First-principles data

compound & symmetry & case & lab value & theory & atomic volume [Å³ per atom] \\
\hline
corundum-type vanadium trioxide & - & -1.5% [0001] uniaxial strain & unstrained V2O3 (R-3c): volume = 9.91 Å³/atom (diffraction) & PBE & 10 \\
Al2 Co1 Cu2 Ti1 & Amm2 & - & - & PET-OMat-S (machine-learned potential) & 13 \\
B1 In3 Mn5 & P6$_3$/mcm & - & - & PBE & 16 \\
O9 Ti3 Tl2 V1 & C2/m & - & - & PBE+U & 15 \\
ordered Mg$_{0.75}$Zn$_{0.25}$O & P$\bar{4}$3m & (001) in-plane biaxial strain of -1.5% & - & PET-OMat-S (machine-learned potential) & 12 \\
B1 Ga1 In1 N3 & I4mm & - & - & PBE & 10 \\
CsCu2I3 & Cmcm & +1.5% biaxial strain in the (010) plane & unstrained CsCu2I3 (Cmcm): volume = 35.30 Å³/atom (diffraction) & PBEsol & 35 \\
MnO & I-4m2 & -0.75% biaxial strain in the (001) plane & unstrained MnO (Fm-3m): volume = 10.99 Å³/atom (diffraction) & rigid-ion Morse (force field) & 14 \\